Compound; Symmetry; System; Method; Remark; Result; experimental value
La3YO6; Pm; -; PBEsol; -; heat of formation -3.54 eV per atom; -
RbYHf2O6; P4/mmm; -; PBE; -; "D_calc 7.527 g/cm^3; average nearest-neighbor distance ⟨dNN⟩ 2.206 angstrom; unit-cell parameter a 4.099 angstrom; cell length c 8.239 angstrom; mean Rb-site bond distance (CN = 12) 3.072 angstrom"; -
Sc2RuBiO6; R3; -0.75% biaxial strain in the (0001) plane; PBEsol; -; "DOS near EF (about ±0.2 eV) 0.475 states/eV per atom; spin polarisation in the vicinity of the Fermi level -97.04 %; maximum local spin moment 0.806 Bohr magnetons"; -
ordered Ge0.5Si0.5O2; P21; -2.4% biaxial strain in the (100) plane; PBE; -; effective mass of electrons 0.57 mₑ; -
alpha-lithium aluminium oxide; -; -; PBE; -; theoretical smallest direct gap 6.286 eV; -
In2Ga3AlP6; P3m1; -; PBEsol; doubtful; heat of formation -0.33 eV per atom; -
CuSiSb2; P4/mmm; -; PBEsol; doubtful; "DOS near EF (about ±0.2 eV) 0.484 states/eV per atom; mean magnitude of the group velocity on the Fermi surface 10.07 10⁵ m/s"; -
BaCaZr2O6; P4/mmm; started as P4/mmm (form 1); rigid-ion Morse (force field); -; volume 14.4 Å3/atom; -
BaSrPbSnO6; I-4; -; SevenNet-l3i5 (machine-learned potential); without LO-TO splitting; top zone-centre optical mode 620 cm⁻¹; -
indium(II) telluride (InTe); C2/m; -; LDA; doubtful: it includes the strain energy of another functional's geometry; heat of formation -0.26 eV per atom; InTe (I4/mcm): formation enthalpy = -71.2 kJ/mol, or -0.369 eV/atom (298.15 K, direct synthesis in a calorimetric bomb)
LaScSe3; P3m1; -; SevenNet-l3i5 (machine-learned potential); doubtful: it relaxed to a cell whose proportions differ from the given one's by over 8%; volume 27.6 Å3/atom; -
elemental selenium (Se); Pm-3m; +3.6% biaxial strain in the (001) plane; PBE+SOC; -; volume 24.9 Å3/atom; unstrained Se (P21/c): volume = 30.13 Å³/atom (diffraction)
Sn2Pb3Si3; P3m1; -; optB86b-vdW; doubtful: it includes the strain energy of another functional's geometry; heat of formation 0.22 eV per atom; -
Ba3In2O6; I4/mmm; -; PBEsol; -; B0 99 GPa; -
Ba2NiB6O12; R-3; -; PET-OMat-S (machine-learned potential); without LO-TO splitting; top zone-centre optical mode 1500 cm⁻¹; -
InGaAl4P6; C222; -1.5% uniaxial strain along [010]; PBEsol; -; "longest In bond length in the first coordination shell 2.512 angstrom; average lateral strain 0.514 %"; -